Computed values

A free-standing 2D crystal of Ge₂SbAlS₅ [P3m1, no. 156] (1L) was studied in LDA (remark: doubtful), where its ionization energy equals 5.14 eV.
Within PBE+D3(BJ), a sheet of HfZrS4 [P2/m] (1 layer) is found to have an ionization energy of 6.37 eV.
Within r²SCAN, the (010) surface of In5NP3As [Imm2] (4.1 Å film) is found to have an ionization energy of 5.14 eV.
The (010) face of Sr₃P₄ [Fdd2, no. 43] (thickness t = 12.9 Å) was studied in r²SCAN, where its ionization energy equals 3.33 eV.
The (110) face of zinc-blende SiGe (9.8 Å layer with hydrogen surface passivation) was studied in r²SCAN, where its ionization energy equals 4.67 eV.
The (11-20) face of In₂PSb [R3m, no. 160] (thickness t = 8.9 Å) was studied in PBE, where its ionization energy equals 4.85 eV.
A sheet of WSSe [R3m] (3 layers) was studied in PBE+D3(BJ) (remark: doubtful), where its ionization energy equals 3.57 eV.
Within PBEsol, the (11-20) face of In₂GaAl₂P₅ [R3m, no. 160] (thickness t = 4.0 Å) is found to have an ionization energy of 5.71 eV.
The (001) face of high-temperature clinoenstatite (magnesium metasilicate) [C2/c, no. 15] (thickness t = 4.9 Å) was studied in PBEsol, where its ionization energy equals 5.79 eV.
Experiment gives GaSe (P-6m2) an ionisation energy of 5.4 eV (ultraviolet photoemission in ultrahigh vacuum). Within LDA, a sheet of γ-GaSe [R3m] (2 layers) is found to have an ionization energy of 5.70 eV.
The (001) face of gallium(II) chloride [Pnna, no. 52] (thickness t = 9.5 Å) was studied in PBEsol, where its ionization energy equals 6.95 eV.
The (11-20) face of Li₂TaNbO₆ [R-3, no. 148] (thickness t = 5.2 Å) was studied in PBE (remark: doubtful: the cells may differ in a second way, such as a distortion that only some of them made, so their differences needn't come from the stated change), where its ionization energy equals 6.64 eV.